Calculations on GaS (gallium(II) sulfide) [R-3m] (P = 1 GPa) with MACE-MPA-0+D3(BJ) (machine-learned potential) yield a V/N of 21.4 A^3/atom. Measurements on GaS (P63/mmc) at ambient pressure find a volume of 21.57 Å³/atom (diffraction).
Calculations on Al3MoC4 [R-3m] with HSE yield a V/N of 9.7 A^3/atom.
Calculations on SrPd3Au2 [P6/mmm] with GGA-PBEsol yield a V/N of 19.1 A^3/atom.
With DFT-LDA, we obtain for Cs2Cd2AsBi [P4mm] a V/N of 32.0 A^3/atom.
With GGA-PBEsol, we obtain for CsNa2Cl3 [P-3m1] a V/N of 27.2 A^3/atom.
Calculations on β-strontium disilicide [I4_1/amd] with HSE yield a V/N of 22.6 A^3/atom. Measurements on it find a volume of 22.63 Å³/atom (diffraction).
With r²SCAN, we obtain for Ti4AuAsP2 [P-6m2] a V/N of 16.7 A^3/atom.
Calculations on K3GaP2 [C2/c] with r²SCAN yield a V/N of 36.8 A^3/atom.
With PET-OMat-S (machine-learned potential), we obtain for Mn3Ge [I4/mmm] a V/N of 12.2 A^3/atom.
Calculations on Li3SbS4 (lithium thioantimonate) [I4/mmm] (P = 1.5 GPa) with r²SCAN yield a V/N of 17.1 A^3/atom.
Calculations on Ti2Pd2SiGe [P2_1/m] (P = 8 GPa) with PET-OMat-S (machine-learned potential) yield a V/N of 14.7 A^3/atom.
With r²SCAN, we obtain for Ta2TiWCo8 [P-4m2] (P = 8 GPa) a V/N of 12.2 A^3/atom.
Calculations on Sc8AsP3Sb4 [I4/mmm] with PBEsol+SOC yield a V/N of 21.6 A^3/atom.
With r²SCAN, we obtain for SnGe4Te5 [C2/m] a V/N of 27.7 A^3/atom.
Calculations on SiS2 [P63/mmc] with r2SCAN+D3(BJ) yield a V/N of 18.0 A^3/atom. Measurements on SiS2 (I-42d) find a volume of 21.34 Å³/atom (diffraction).
With r²SCAN, we obtain for Nb2Sn3Ge [Fdd2] (uniaxially strained by +1.2% along [001]) a V/N of 21.5 A^3/atom.
Calculations on Ga7N6Sb [R3m] with GGA-PBEsol yield a V/N of 13.4 A^3/atom.
With r2SCAN+D3(BJ), we obtain for AlSBr [C2/m] a V/N of 25.9 A^3/atom.
With r²SCAN, we obtain for tetragonal rutile tin dioxide (uniaxially strained by +1.6% along [110]) a V/N of 12.2 A^3/atom. Experimentally, unstrained SnO2 (P42/mnm) has a volume of 11.91 Å³/atom (diffraction).
Calculations on Ga3Al3N5As [Pmm2] with SevenNet-0 (machine-learned potential) (remark: doubtful: it relaxed to a cell whose proportions differ from the given one's by over 8%) yield a V/N of 12.9 A^3/atom.
With revTPSS, we obtain for HgPb3Se2Te2 [Cmmm] a V/N of 30.3 A^3/atom.
With CHGNet 0.3.0+D3(BJ) (machine-learned potential), we obtain for SbAlCl6 [C2/m] (ε_biax = -1% in the (010) plane) a V/N of 27.5 A^3/atom.
Calculations on Sc4RhCu2Sn [R-3m] with r²SCAN yield a V/N of 18.4 A^3/atom.
With r²SCAN, we obtain for Al6BAs7 [R3m] a V/N of 21.6 A^3/atom.